alpha-MnTe (P63/mmc): calculated and measured properties

### Transverse speed of sound
| source | value | notes |
|---|---|---|
| expt. | 1.73 km/s | hexagonal, 321 K, in 40 kOe magnetic field |
| expt. | 1.83 km/s | hexagonal, 81 K, in 40 kOe magnetic field |
| r2SCAN+rVV10 | 2.06 km/s | calculated |
| DFT (r2SCAN) | 2.01 km/s | calculated |

### Bulk modulus
| source | value | notes |
|---|---|---|
| expt. | 54 GPa | - |
| r2SCAN+U | 54 GPa | calculated |
| r2SCAN+rVV10 | 56 GPa | calculated |
| DFT (r2SCAN) | 54 GPa | calculated |

### Density
| source | value | notes |
|---|---|---|
| expt. | 6.062 g/cm³ | α, NiAs type, 298 K, X-ray unit cell volume |
| expt. | 6 g/cm³ | hexagonal, 298 K |
| expt. | 6.2 g/cm³ | hexagonal |
| DFT (r2SCAN) | 6.19 g/cm³ | calculated |
| r2SCAN+U | 5.97 g/cm³ | calculated |
| DFT-PBE | 6.461 g/cm³ | calculated |
| hybrid DFT (HSE06) | 6.05 g/cm³ | calculated |
| r2SCAN+rVV10 | 6.3 g/cm³ | calculated |
| HSE06+D3 | 6.49 g/cm³ | calculated |

### Lattice constant c
| source | value | notes |
|---|---|---|
| expt. | 6.712 Å | NiAs type |
| expt. | 6.726 Å | diffraction |
| expt. | 6.717 Å | diffraction |
| DFT-PBE | 6.446 Å | calculated |

### Volume
| source | value | notes |
|---|---|---|
| expt. | 25.25 Å³/atom | diffraction |
| expt. | 25.08 Å³/atom | diffraction |
| expt. | 25.70 Å³/atom | 300 K, diffraction |
| expt. | 26.62 Å³/atom | diffraction |
| MACE-MPA-0 (machine-learned potential) | 23.92 Å³/atom | calculated |
| DFT (r2SCAN) | 24.47 Å³/atom | calculated |
| r2SCAN+U | 25.4 Å³/atom | calculated |
| HSE06+D3 | 23.35 Å³/atom | calculated |
| hybrid DFT (HSE06) | 25.04 Å³/atom | calculated |
| DFT (LDA) | 21.47 Å³/atom | calculated |
| RPBE | 24.76 Å³/atom | calculated |
| DFT-PBEsol | 21.48 Å³/atom | calculated |
| DFT-PBE | 23.45 Å³/atom | calculated |
| r2SCAN+rVV10 | 24.03 Å³/atom | calculated |

### Néel temperature
| source | value | notes |
|---|---|---|
| expt. | 310 K | α, NiAs type, approximate |
| DFT (r2SCAN) | 358 K | calculated |
| r2SCAN linear response, Monte Carlo | 388 K | calculated |